First-principles data

Crystal; Symmetry; Case; Functional; Remark; Result
KGdO2; #166; -; hybrid DFT (HSE06); -; "computed minimum direct energy gap 5.34 eV; computed electronic band gap E_g with SOC included 5.25 eV"
Ba2Mg17; #166; -; DFT (r2SCAN); -; "mass per unit volume 2.26 g/cm3; energy relative to the most stable decomposition products -7 meV atom⁻¹; cohesive energy per atom 1.81 eV atom⁻¹; density of states at the Fermi level 0.51 per eV per atom"
BaSr(CN2)2; #125; site: Ba; an estimate of Ce³⁺'s light (PBEsol ΔSCF and a learned potential's force constants, scaled to measurement); -; estimated photon energy of 5d → 4f emission from trivalent cerium 2.44 eV
Na3Lu2In(P2S6)3; C2; no spin; r²SCAN+rVV10; -; volume 22.8 Å³ per atom
CeCoGa; C2/m; -; DFT-PBEsol; -; "modulus of rigidity 48 GPa; Young modulus 123 GPa"
Ba2MgSi2O7; #113; -; hybrid DFT (HSE06); -; formation energy per atom -3.08 eV atom⁻¹
Ba2InSb2F; #19; elements: metals; r²SCAN+rVV10; -; lowest energy change on exchanging the positions of two dissimilar atoms 2.63 eV
FeTi6GeO16; #59; -; r²SCAN+U; -; "mass per unit volume 4.52 g/cm3; energy relative to the most stable decomposition products 48 meV atom⁻¹"
Ag2AuSn; #59; -; DFT-PBEsol; -; incompressibility 108 GPa
Li2CaSiO4; #121; -; G₀W₀@r²SCAN; -; bandgap calculated with G0W0 8.69 eV
3R-WS2; -; neutral point defect Va_S; r²SCAN+D4; -; change in net magnetic moment per vacancy 0.00 μ_B
Cd3TeSeS; #186; -; r²SCAN+rVV10; -; "mass per unit volume 5.46 g/cm3; energy relative to the most stable decomposition products 34 meV atom⁻¹; cohesive energy per atom 2.67 eV atom⁻¹"
ZrMnNi4; #216; -; DFT (r2SCAN); -; average vacancy-set energy 1.83 eV
Si12C11; #21; -; DFT (r2SCAN); -; "modulus of rigidity 175 GPa; Young modulus 411 GPa"
MnAl7Nb8O31F; #6; -; DFT (r2SCAN); -; volume 12.0 Å³ per atom
Rb6PbBr8; #148; -; r²SCAN+rVV10; -; "modulus of rigidity 6 GPa; Young modulus 17 GPa"
Cs2Ni9In7Sb4; #166; -; r²SCAN+rVV10; -; "mass per unit volume 7.45 g/cm3; energy relative to the most stable decomposition products 43 meV atom⁻¹; cohesive energy per atom 3.70 eV atom⁻¹; density of states at the Fermi level 0.54 per eV per atom"
Mn4FeGe3(2-1-12) slab; #162; -; DFT (r2SCAN); -; specific surface energy 1.27 J m-2
ThCo3; R-3m; -; DFT (r2SCAN); -; volume 15.2 Å³ per atom
Nd2Se2S; #62; -; hybrid DFT (HSE06); 4f levels left out; "computed minimum direct energy gap 1.07 eV; computed electronic band gap E_g with SOC included 1.02 eV"
CuTi4Te8; #156; -; DFT (r2SCAN); -; volume 27.1 Å³ per atom
SrAlSi5O2N7; #1; -; DFT (r2SCAN); -; "mass per unit volume 3.27 g/cm3; energy relative to the most stable decomposition products 21 meV atom⁻¹; cohesive energy per atom 5.99 eV atom⁻¹"
Zr3In; #139; -; DFT (r2SCAN); -; "modulus of rigidity 52 GPa; Young modulus 132 GPa"
SrGa12O19; #194; -; hybrid DFT (HSE06); -; "N_v*K* (electrons, HSE06) 1; minimum eigenvalue of the electron effective mass tensor at the HSE06 level 0.28 m₀; largest principal electron effective mass (HSE06) 0.32 m₀; minimum same-k energy spacing from the lowest conduction band to the next near the conduction band minimum in HSE06 0.26 eV; assured electron complexity factor (HSE06) 1; assured HSE06 electron DOS effective mass 0.29 m₀"
Li2Mg3SnP4; P-3m1; -; DFT (r2SCAN); -; magnetic moment per atom 0.00 μ_B/atom
Sr3IrO6; Pa-3; -; r²SCAN+rVV10; -; volume 15.1 Å³ per atom
NaCuTiO3; C2/m; -; DFT (r2SCAN); -; "modulus of rigidity 16 GPa; Young modulus 45 GPa"
Lu8Hf3Se18; Cm; -; r²SCAN+D4; -; magnetic moment per atom 0.00 μ_B/atom
MnPt4; #65; -; DFT (r2SCAN); -; min(E_non-FM) − E_FM 11 meV per magnetic atom
Li2Pt2In; R-3m; (0001) surface; PET-MAD, on structures that it relaxed and DFT didn't; on (0001), with the saddle 0.78 eV below the gas; CO2 dissociation barrier starting from the gas-phase molecule, with energies and relaxed structures from a machine-learned interatomic potential 0.00 eV
Cu3Ge(10-10) slab; #194; slab: large; DFT (r2SCAN); -; "r²SCAN ΔE_ads(H) -0.35 eV; r²SCAN adsorption energy of CH3 0.49 eV; E_ads(H) − E_ads(CH3) (r²SCAN) -0.84 eV"
LiMgZnBeScSe5; #6; -; DFT (r2SCAN); -; volume 21.2 Å³ per atom